CuTiS2 (P-3m1) by r²SCAN => density of electronic states g(E) within roughly 0.2 eV on either side of the Fermi level 0.621 states/eV per atom, average electron speed at the Fermi level 3.379 10⁵ m/s, isotropically averaged Drude plasma energy 3.908 eV, ω_p (basal plane) 4.555 eV, bare c-axis plasma frequency ω_p,c 2.077 eV, directionally averaged resistivity–mean free path product 12.41 10⁻¹⁶ Ω m²
NbTaTiC₃ (I4mm, No. 107) by PBEsol => density of electronic states g(E) within roughly 0.2 eV on either side of the Fermi level 0.323 states/eV per atom, arithmetic mean of the Voigt and Reuss shear moduli 223.7 GPa, Hill Young's modulus E_H 541.4 GPa, c11 597.1 GPa, c12 218.8 GPa, c13 122.1 GPa
Ga2PSb (P3m1), on the lattice of Ga2PAs by PBEsol => density of electronic states g(E) within roughly 0.2 eV on either side of the Fermi level 0.074 states/eV per atom
PdCa₂O₃ (Immm, No. 71), in the unit cell of Sr₂PdO₃ by PBEsol (remark: doubtful) => density of electronic states g(E) within roughly 0.2 eV on either side of the Fermi level 0.127 states/eV per atom
Al (Fm3̄m, No. 225), under uniaxial strain of -1% in the [110] direction by PBE => density of electronic states g(E) within roughly 0.2 eV on either side of the Fermi level 0.380 states/eV per atom, average electron speed at the Fermi level 14.91 10⁵ m/s, isotropically averaged Drude plasma energy 12.43 eV, directionally averaged resistivity–mean free path product 5.036 10⁻¹⁶ Ω m² [experiment: unstrained Al (Fm-3m): product of resistivity and mean free path 7.6 10⁻¹⁶ Ω m² (single crystal, by Fuchs' model, residual resistivity against thickness); unstrained Al (fcc, Fm-3m): plasma energy 14.75 eV (optical)]
Al₃NiRhRu (P4mm, No. 99) by PBEsol => density of electronic states g(E) within roughly 0.2 eV on either side of the Fermi level 0.264 states/eV per atom, arithmetic mean of the Voigt and Reuss shear moduli 112.3 GPa, Hill Young's modulus E_H 283.7 GPa, c11 320.0 GPa, c12 142.6 GPa, c13 128.8 GPa
breithauptite (NiSb) (P6₃/mmc, No. 194), under uniaxial strain of +3% in the [0001] direction by LDA => density of electronic states g(E) within roughly 0.2 eV on either side of the Fermi level 0.443 states/eV per atom, average electron speed at the Fermi level 6.770 10⁵ m/s, energy relative to the unstrained structure 6.428 meV atom⁻¹, uniaxial tensile stress (negative in compression) 4.437 GPa
Mo₂NbTi (P2/m, No. 10) by LDA => density of electronic states g(E) within roughly 0.2 eV on either side of the Fermi level 1.143 states/eV per atom, average electron speed at the Fermi level 3.929 10⁵ m/s
ZrVC2 (R-3m) by PBE => density of electronic states g(E) within roughly 0.2 eV on either side of the Fermi level 0.449 states/eV per atom, average electron speed at the Fermi level 3.973 10⁵ m/s
Hf2Ge (I4/mcm), -1.2% biaxial strain in the (001) plane by r²SCAN (remark: doubtful: the k-mesh, or the interpolation on it, may be too coarse) => density of electronic states g(E) within roughly 0.2 eV on either side of the Fermi level 0.356 states/eV per atom
bcc Rb, under 1.5 GPa by PBEsol => density of electronic states g(E) within roughly 0.2 eV on either side of the Fermi level 0.888 states/eV per atom, average electron speed at the Fermi level 6.599 10⁵ m/s, isotropically averaged Drude plasma energy 4.064 eV, directionally averaged resistivity–mean free path product 20.34 10⁻¹⁶ Ω m² [experiment: Rb (Im-3m) at ambient pressure: plasma energy 3.65 eV (from optical plasma edge, core polarisation neglected)]
CaZn2Sb2 (P-3m1), +1% biaxial strain in the (0001) plane by AM05 (remark: doubtful) => density of electronic states g(E) within roughly 0.2 eV on either side of the Fermi level 0.049 states/eV per atom